Q: What does PBEsol+DMFT give for TiCr2AlC2 (P63/mmc, No. 194) (+2% uniaxial strain parallel to [0001])?
A: The largest lasting magnetic moment of any d shell in the paramagnetic regime is 0.548 μ_B, the max. instantaneous d moment is 1.987 μ_B and the ratio of the quasiparticle effective mass to the band mass is 1.541.

Q: What does SCAN give for InAl4P4Sb (R3m)?
A: The hole effective mass (harmonic mean over directions) is 0.280 mₑ.

Task: estimate the hybrid DFT (HSE06) result for BaCaMnO4 (I4mm, No. 107).
Answer: ρ_calc 5.324 g/cm^3, average distance from each atom to its closest neighbor 2.072 Å, unit-cell edge length a 3.796 Å, c-axis lattice parameter 12.83 Å and ⟨d⟩ from the Ca site to its 9 NNs 2.604 Å

Q: What does DFT-LDA give for Mg4NiPtS8 (C2/m) (remark: doubtful: the average over energy may be far from the value at the Fermi level itself, and can even change the other way)?
A: The density of electronic states g(E) within roughly 0.4 eV on either side of the Fermi level is 0.394 states/eV per atom.

Task: estimate the PET-OMAD-S (machine-learned potential) result for Pt3AuZn4 (P4/mmm, No. 123).
Answer: formation enthalpy -0.49 eV/atom

Q: What does hybrid DFT (HSE06) give for CsCdCoH6 (P312, No. 149) (at a pressure of 3 GPa)?
A: The calculated minimum direct band gap is 4.185 eV and the hole effective mass (harmonic mean over directions) is 0.699 mₑ.

Q: What does DFT (PBEsol) give for CrSb2 (Pnn2, No. 34) (+1% uniaxial strain parallel to [100])?
A: The unit-cell edge length a is 6.006 Å, the b is 6.780 Å, the c-axis lattice parameter is 3.241 Å, the ρ_calc is 7.435 g/cm^3, the average distance from each atom to its closest neighbor is 2.659 Å and the smallest first-neighbour distance of chromium is 2.659 Å.
In the lab, unstrained CrSb2 (loellingite, Pnnm) shows a density of 7.24 g/cm³.

Q: What does hybrid DFT (HSE06) give for Rb2ReCl6 (Fm-3m, No. 225) (at the lattice parameters of K2ReCl6)?
A: The calculated band-gap energy is 2.83 eV.

Q: What does DFT (PBEsol) give for L10 FePt (P4/mmm) (at 4 GPa)?
A: The average volume per atom is 13.2 Å3/atom.
In the lab, FePt (P4/mmm) at ambient pressure shows a volume of 13.80 Å³/atom (diffraction).

Q: What does r²SCAN+D3(BJ) give for C4H20B4Cl2N2O6 (P-1, No. 2)?
A: The average volume per atom is 9.3 Å3/atom.

Q: What does rev-vdW-DF2 give for Mo2SSe3 (Pm, No. 6)?
A: The formation enthalpy is -0.65 eV/atom.

Task: estimate the HSE06+D3 result for Ar (R-3m, No. 166).
Answer: calculated minimum direct band gap 10.20 eV, G_VRH 1.07 GPa, isotropic Young's modulus in the Voigt–Reuss–Hill (VRH) scheme 2.83 GPa, structural energy difference ΔE relative to the fcc phase 0.48 meV atom⁻¹ and Hill-averaged Poisson ratio 0.318
Experiment gives Ar (Fm-3m) an optical gap of 12.06 eV (n=1 exciton in vacuum-ultraviolet absorption). Experiment gives Ar (solid, Fm-3m) a shear modulus of 1 GPa (76.8 K, Hill average of single-crystal elastic constants), a Young's modulus of 3.5 GPa (0 K) and a Poisson's ratio of 0.261 (76.8 K, Hill average of single-crystal elastic constants).

Q: What does DFT (r2SCAN) give for SrAg2SeTe (P3m1, No. 156) (+3% equibiaxial strain in (10-10))?
A: The average volume per atom is 28.0 Å3/atom.

Task: estimate the DFT (PBEsol) result for Cd3MgSe4 (R3m).
Answer: electron effective mass m* 0.08 mₑ

Q: What does DFT (r2SCAN) give for Cu6BiSbSe8 (Amm2, No. 38) (+1.2% equibiaxial strain in (001)) (remark: doubtful: the average over energy may be far from the value at the Fermi level itself, and can even change the other way)?
A: The density of electronic states g(E) within roughly 0.4 eV on either side of the Fermi level is 0.553 states/eV per atom.

Q: What does BLYP give for AlBSb2 (R3m)?
A: The density of electronic states g(E) within roughly 0.2 eV on either side of the Fermi level is 0.028 states/eV per atom.

Q: What does DFT (r2SCAN) give for Cu5AuSn2 (Amm2, No. 38) (-1.5% equibiaxial strain in (001))?
A: The density of electronic states g(E) within roughly 0.2 eV on either side of the Fermi level is 0.243 states/eV per atom, the E(ε) − E(0) is 3.036 meV atom⁻¹ and the half-trace of the in-plane stress tensor (compression negative) is -2.129 GPa.

Task: estimate the rVV10 result for NbVS4 (C2/m, No. 12).
Answer: formation enthalpy -1.07 eV/atom

Task: estimate the PET-OMat-S (machine-learned potential) result for YIr3Si2 (P6/mmm).
Answer: G_VRH 110.8 GPa, isotropic Young's modulus in the Voigt–Reuss–Hill (VRH) scheme 281.4 GPa, elastic constant C11 345.3 GPa, elastic constant C12 96.97 GPa, elastic constant C13 139.2 GPa and elastic constant C33 410.2 GPa

Task: estimate the rVV10 result for BaZn2 (Imma, No. 74) (remark: doubtful: it includes the strain energy of another functional's geometry).
Answer: formation enthalpy -0.26 eV/atom

Q: What does PET-OMat-S (machine-learned potential) give for GaB2As2Sb (Imm2, No. 44)?
A: The G_VRH is 48.41 GPa, the isotropic Young's modulus in the Voigt–Reuss–Hill (VRH) scheme is 122.1 GPa, the Hill-averaged Poisson ratio is 0.261, the empirically estimated Vickers hardness is 7.311 GPa, the isotropic aggregate VP is 5.210 km/s and the polycrystalline transverse sound velocity is 2.962 km/s.

Q: What does DFT-LDA give for Sn2ZrS4Te2 (P-3m1, No. 164) (uniaxially strained by -2.25% along [11-20], zero transverse strain)?
A: The density of electronic states g(E) within roughly 0.2 eV on either side of the Fermi level is 0.320 states/eV per atom.

Q: What does PET-MAD-S 1.6 (machine-learned potential) give for In3Ga3PSb5 (Pmm2, No. 25) (-2.4% equibiaxial strain in (001))?
A: The E(ε) − E(0) is 8.017 meV atom⁻¹ and the half-trace of the in-plane stress tensor (compression negative) is -2.316 GPa.

Q: What does hybrid DFT (HSE06) give for RuCo6Ag3 (P3m1) (+3.6% uniaxial strain along [1-100])?
A: The total magnetic moment per atom is 1.44 μ_B/atom.

Task: estimate the BLYP result for CsIF2 (P63/mmc).
Answer: calculated band-gap energy 2.06 eV

Q: What does DFT (r2SCAN) give for Cr3Mo3Si2 (R-3) (-1% uniaxial strain along [1-100])?
A: The density of electronic states g(E) within roughly 0.4 eV on either side of the Fermi level is 0.588 states/eV per atom, the E(ε) − E(0) is 1.434 meV atom⁻¹ and the uniaxial stress (tension positive) is -3.544 GPa.

Q: What does DFT (r2SCAN) give for Rh3MnAs4 (Pm, No. 6)?
A: The formation enthalpy is -0.48 eV/atom.

Task: estimate the hybrid DFT (HSE06) result for GaAl2P3 (Cc, No. 9) (+2% uniaxial strain parallel to [100]).
Answer: largest Al–ligand distance in the first coordination shell 2.388 Å and mean transverse strain ε_trans -0.486 %

Q: What does DFT (r2SCAN) give for Co6SiGe3 (Cm, No. 8) (uniaxially strained by -3.6% along [001], zero transverse strain)?
A: The average distance from each atom to its closest neighbor is 2.252 Å, the smallest first-neighbour distance of silicon is 2.202 Å and the largest Si–ligand distance in the first coordination shell is 2.462 Å.

Task: estimate the DFT-LDA result for CH4N2Se (P-421m) (+3% biaxial strain in the (001) plane, other dimensions held) (remark: doubtful).
Answer: hole effective mass (harmonic mean over directions) 2.323 mₑ

Q: What does PET-OMAD-S+D3(BJ) (machine-learned potential) give for Cs2TlBiCl6 (Fm-3m, No. 225)?
A: The bulk elastic modulus is 21 GPa.

Task: estimate the MS2 result for BaSrRhH5 (Imm2, No. 44) (-1.2% uniaxial strain parallel to [100]).
Answer: E(ε) − E(0) 0.473 meV atom⁻¹ and uniaxial stress (tension positive) -0.609 GPa